Volume: calculated and measured

Yb2Au (Pnma): calculated: r2SCAN meta-GGA 26.52 Å³/atom | lab: 27.98 Å³/atom (diffraction)
CoC4N2H8O4 (C2/m): calculated: HSE06+D3 8.626 Å³/atom; MACE-MPA-0+D3(BJ) (machine-learned potential) 8.678 Å³/atom; r2SCAN+D3(BJ) 8.513 Å³/atom; r2SCAN+rVV10 8.442 Å³/atom; rVV10 8.674 Å³/atom | lab: 8.70 Å³/atom (120 K, diffraction)
BaCrF6 (R-3m): calculated: r2SCAN+rVV10 13.58 Å³/atom; DFT (PBEsol) 13.68 Å³/atom; CHGNet 0.3.0 (machine-learned potential) 14.89 Å³/atom; DFT (PBE) 14.57 Å³/atom; HSE06 hybrid DFT 14.19 Å³/atom; MACE-MPA-0 (machine-learned potential) 15.22 Å³/atom; DFT-LDA 12.88 Å³/atom; r2SCAN meta-GGA 13.86 Å³/atom | lab: 13.83 Å³/atom (diffraction)
K3B6O10Br (R3m): calculated: HSE06 hybrid DFT 13.22 Å³/atom; r2SCANh 13.01 Å³/atom; LAK 13.04 Å³/atom; r2SCAN+D3 12.9 Å³/atom; r2SCAN meta-GGA 13.08 Å³/atom; HSEsol 12.87 Å³/atom; revTPSS 13.41 Å³/atom; PBE0 13.23 Å³/atom | lab: 13.08 Å³/atom (293 K, diffraction)
C6H5NO7PbS (P-1): calculated: r2SCAN+rVV10 10.8 Å³/atom | lab: 11.38 Å³/atom (295 K, diffraction)
Cs4Mo5O15(P2O7) (C2221): calculated: r2SCAN meta-GGA 18.78 Å³/atom | lab: 18.24 Å³/atom (296 K, diffraction)
quadruple perovskite Cu3Mn4ThO12: calculated: r2SCAN+U 9.98 Å³/atom; r2SCAN meta-GGA 9.87 Å³/atom; PBE+U 10.4 Å³/atom | lab: 9.96 Å³/atom (diffraction)
Ho2Au (Pnma): calculated: r2SCAN meta-GGA 25.45 Å³/atom | lab: 25.34 Å³/atom (diffraction)